MACE-MPA-0+D3(BJ) (machine-learned potential) run on Sb2Se2Te [R-3m], at 2 GPa finished: cell volume per atom = 26.7 Å³ per atom; vs measured: Sb2Se2Te (R3m) at ambient pressure: volume 28.79 Å³/atom (diffraction)
OFR2 run on Ag2Al [Cmcm] finished: cell volume per atom = 16.1 Å³ per atom
PET-MAD-S 1.6 (machine-learned potential) run on InHgGaF6 [P312] finished: cell volume per atom = 17.1 Å³ per atom
PBEsol run on rhombohedral Ga3Al4P6As [R3m], +3.6% isotropic strain within the (0001) plane finished: cell volume per atom = 21.8 Å³ per atom
PET-OMAD-S (machine-learned potential) run on BaAsP2 [P-1] finished: cell volume per atom = 25.0 Å³ per atom
HSE06+D3 run on triclinic C2H8ClNOGe [P-1], at p = 1.5 GPa finished: cell volume per atom = 10.0 Å³ per atom
PBEsol run on rhombohedral Sr2LuIn3O8 [R-3m] finished: cell volume per atom = 15.3 Å³ per atom
optPBE-vdW run on trigonal PbAs [P-3m1] finished: cell volume per atom = 31.7 Å³ per atom
SevenNet-l3i5 (machine-learned potential) run on BaIn2B2O7 [Cmcm] finished: cell volume per atom = 14.8 Å³ per atom
PBEsol run on triclinic V2FePtNi4Pd4 [P1] finished: cell volume per atom = 12.7 Å³ per atom
PBEsol run on monoclinic Rb3Nb2S11 [C2/c] finished: cell volume per atom = 27.4 Å³ per atom; vs measured: Rb3Nb2S11 (P21/c): volume 27.43 Å³/atom (diffraction)
HISS run on trigonal SrCa3Ni4 [P3m1] finished: cell volume per atom = 26.6 Å³ per atom